First-principles data

Formula	Space group	Case	experiment	Theory	Mean atomic volume [Å³/atom]
rhombohedral Al2CeLaO6	R32, No. 155	-	-	r²SCAN+U	10.8
tetragonal Al7Fe4Ti5	P4mm, No. 99	-	-	PBE	14.3
monoclinic AlSbOF6	C2/m, No. 12	-	-	r2SCAN	13.0
tetragonal FeNa3O2	P42/mnm, No. 136	-	-	r2SCAN	16.0
monoclinic SrBaSi2O6	C2/c, No. 15	-	-	r2SCAN	14.5
monoclinic VKSi2O6	C2/c, No. 15	-	-	r²SCAN+U	11.4
hexagonal Ru7B3	P63mc, No. 186	spin polarisation off	Ru7B3 (P63mc): volume 11.37 Å³/atom (diffraction)	r2SCAN	11.3
cubic Mn4B6O13	I-43m, No. 217	-	-	r²SCAN+U	9.6
CsAuS2	C2/c	-	-	r²SCANh	33.3
tetragonal MgTlLiTe2	P42/mmc, No. 131	-	-	r2SCAN	30.3
rhombohedral Ni3K2Te4	R-3m, No. 166	-	-	PBE	30.6
monoclinic FeCuLiF6	C2, No. 5	-	-	r2SCAN	11.3
CsNaCoO3	Cmcm	-	-	r²SCAN+U	15.0
CsTmCdTe3	Cmcm	-	volume 36.54 Å³/atom (293 K, diffraction)	PBE	38.6
B2O3	Pna21	-	B2O3 (P3121): volume 9.05 Å³/atom (diffraction)	PBE	13.1
trigonal Yb8Li2O9	P-31m, No. 162	-	-	r2SCAN	12.9
Ba3TeS2	P-3m1	-	-	r²SCAN+rVV10	35.8
orthorhombic Au2LaNa	Cmcm, No. 63	-	-	PBE	25.8
orthorhombic CuYS2	P212121, No. 19	-	CuYS2 (Pnma): volume 21.06 Å³/atom (diffraction)	r²SCAN+rVV10	19.8
MgBeC	P4/nmm	-	-	r²SCAN+rVV10	9.8
CuCoF6	I4/m	-	-	r²SCAN+U	12.7
tetragonal GaMnAsTe	P-4m2, No. 115	-	-	r2SCAN	26.1
tetragonal Ir2CeB2	I4/mmm, No. 139	-	Ir2CeB2 (Fddd): volume 15.02 Å³/atom (diffraction)	r2SCAN	15.0
tetragonal Th2BaSe5	I4/mcm, No. 140	-	-	HSE06+D3	26.7